Calculations on CaBaTi2O6 in Amm2 with r2SCAN yield a density ρ of 4.857 g/cm3, a ⟨d<sub>NN</sub>⟩ of 2.006 Å, a cell parameter a of 3.855 Å, a unit cell dimension b of 7.693 Å and an average distance from the Ba site to its 4 nearest neighbors of 2.711 Å.

Calculations on tetragonal KBaSF in #129 with PBEsol (remark: without LO-TO splitting) yield a highest Γ-point phonon frequency of 298 1/cm.

Calculations on Hf3Pd in P4/mmm with optPBE-vdW yield a V/N of 20.2 Å3/atom.

With AM05, we obtain for monoclinic ordered Ba<sub>0.25</sub>Sr<sub>0.5</sub>Ca<sub>0.25</sub>Se in #10 ([100] axis strained uniaxially by -1%) a calculated direct gap E<sub>g</sub>,dir of 1.959 eV.

Calculations on rhombohedral Na<sub>2</sub>GeTeO<sub>6</sub> in #148 with PBEsol (remark: doubtful) yield a static dielectric constant κ of 21.1.

Calculations on triclinic Li<sub>2</sub>CaMgBr<sub>4</sub>Cl<sub>2</sub> in #1 (+2% [010] uniaxial strain, lateral dimensions fixed) with M11 yield a calculated direct gap E<sub>g</sub>,dir of 10.55 eV.

Calculations on cubic Ir<sub>3</sub>RhIn<sub>4</sub> in #229 with HSE06 yield a calculated E<sub>g</sub> of 0.00 eV.

With HSE12s, we obtain for tetragonal Mg<sub>2</sub>ScAg<sub>3</sub> in #123 a V/N of 19.2 Å3/atom.

With r2SCAN, we obtain for MnPt2 in Immm (remark: not the ground state) a cell parameter a of 2.790 Å, a unit cell dimension b of 3.743 Å, a c lattice constant of 8.660 Å, a density ρ of 16.34 g/cm3 and a ⟨d<sub>NN</sub>⟩ of 2.719 Å.

Calculations on CdSnAsSb in R3m (on the lattice of ZnSnAsSb) with r2SCAN yield a ⟨d<sub>NN</sub>⟩ of 2.585 Å and an average distance from the Cd site to its 4 nearest neighbors of 2.600 Å.

With PBEsol, we obtain for tetragonal CsKS in #131 a bulk modulus K of 18 GPa.

Calculations on Pt2CdGa in P4/mmm with r2SCAN yield a ⟨d<sub>NN</sub>⟩ of 2.699 Å, a cell parameter a of 2.921 Å, a c lattice constant of 7.460 Å and an average distance from the Cd site to its 12 nearest neighbors of 2.941 Å.

Calculations on rhombohedral LiAlSn<sub>2</sub>O<sub>6</sub> in #146 with PBEsol yield a bulk modulus K of 141 GPa.

Calculations on LuO3 in Cmcm with r2SCAN yield a cell parameter a of 3.858 Å, a unit cell dimension b of 12.98 Å, a c lattice constant of 3.591 Å, a density ρ of 8.237 g/cm3, a ⟨d<sub>NN</sub>⟩ of 1.748 Å and a smallest first-neighbour distance of lutetium of 2.171 Å.

With PBEsol, we obtain for tetragonal Zr<sub>2</sub>NbSi<sub>2</sub> in #127 a calculated E<sub>g</sub> of 0.00 eV.

With PET-OMat-S (machine-learned potential), we obtain for Ta2RhCu in P4/mmm a ΔH<sub>f</sub> of -0.14 eV/atom.

With revTPSS, we obtain for L12 TiPd3 in Pm-3m (+2% biaxial strain in the (001) plane, other dimensions held) a mean density of states in a window of roughly ±0.2 eV centred on E<sub>F</sub> of 0.591 states/eV per atom, an average electron speed at the Fermi level of 2.024 10⁵ m/s, a strain-induced change in total energy of 14.27 meV/atom and a mean in-plane stress (negative in compression) of 8.354 GPa.

Calculations on orthorhombic Sc<sub>2</sub>Pd<sub>2</sub>AgAu in #38 with HSE06 yield a V/N of 17.7 Å3/atom.

Calculations on orthorhombic ordered Zr<sub>0.5</sub>Ti<sub>0.5</sub>N in #59 with r2SCAN yield a bulk modulus K of 269 GPa.

Calculations on zircon-type lutetium orthovanadate in #141 (+0.8% (001) biaxial strain) with HSE06 yield a V/N of 13.0 Å3/atom. As measured, unstrained LuVO4 (I41/amd) has a volume of 12.80 Å³/atom (298 K, diffraction).

With r2SCAN, we obtain for trigonal ordered PbZnS<sub>1.5</sub>Te<sub>0.5</sub> in #156 a m<sub>e</sub>* of 0.51 m_e.

With PBEsol, we obtain for tetragonal V<sub>3</sub>Ta<sub>2</sub>MoC<sub>6</sub> in #99 a ΔH<sub>f</sub> of -0.45 eV/atom.

With HSE12s, we obtain for tetragonal CaLu<sub>2</sub>AlO in #123 (remark: without LO-TO splitting) a highest Γ-point phonon frequency of 414 1/cm.

With HSE06+D3(BJ), we obtain for SbNTe in P21/c (+3% biaxial strain in the (001) plane) a V/N of 33.8 Å3/atom.